Calculated properties

BaPdO3 in P63/mmc was studied in DFT (r2SCAN), where its cell volume per atom equals 15 A^3/atom.
ordered Ga0.5Al0.5Sb in I-42d was studied in B3PW91 (remark: doubtful: it includes the strain energy of another functional's geometry), where its energy per atom referenced to the P-4m2 structure equals 2.30 meV/atom.
Within DFT (r2SCAN), MgGeO3 ilmenite (uniaxially strained by +1% along [0001], zero transverse strain) is found to have an average distance from each atom to its closest neighbor of 1.901 Å, a shortest Mg–neighbor distance in the first coordination shell of 2.024 Å and a distance from magnesium to the furthest atom in its first coordination sphere of 2.183 Å.
L21 GdPd2In ((001) plane strained biaxially by +1%) was studied in WC, where its magnetic moment equals 1.8 μ_B/atom.
GaAl2P2As in I-4m2 (biaxially strained by +4.5% in the (001) plane, cell otherwise fixed) was studied in hybrid DFT (HSE06), where its calculated smallest direct gap equals 2.057 eV.
ScCo2Sn in Fm-3m (P = 10 GPa) was studied in HISS (remark: doubtful), where its cell volume per atom equals 15 A^3/atom. As measured, ScCo2Sn (Fm-3m) at ambient pressure has a volume of 14.81 Å³/atom (diffraction).
MnPtCoNi5 in P4/mmm was studied in SevenNet-0 (machine-learned potential), where its Hill shear modulus equals 63.68 GPa, its E_Hill equals 173.3 GPa, its elastic stiffness c11 equals 261.9 GPa, its elastic stiffness c12 equals 185.9 GPa, its elastic stiffness c13 equals 180.7 GPa and its elastic stiffness c33 equals 247.1 GPa.
Ga2AlNP2 in Imm2 ((001) plane strained biaxially by -1%) was studied in PET-OMAD-S+D3(BJ) (machine-learned potential), where its cell volume per atom equals 16 A^3/atom.
Within DFT (PBEsol), MgLa2SiO6 in I4/m (-2.4% biaxial strain in the (001) plane) is found to have a cell volume per atom of 11 A^3/atom.
Zn6SeTe5 in Pmm2 was studied in Stillinger-Weber (force field), where its bulk modulus B_0 equals 59 GPa.
Within HSE06+BSE, KNa2TlBrCl3 in Pm (biaxially strained by +3% in the (001) plane, cell otherwise fixed) is found to have a binding energy of the first direct exciton of 0.794 eV, a first bright exciton energy E_X of 3.953 eV and a refractive index at 589 nm including excitonic effects of 1.966.
Within DFT (r2SCAN), ordered In0.8Al0.2P0.2As0.8 in R3m (-2% [11-20] uniaxial strain) is found to have a cell volume per atom of 26 A^3/atom.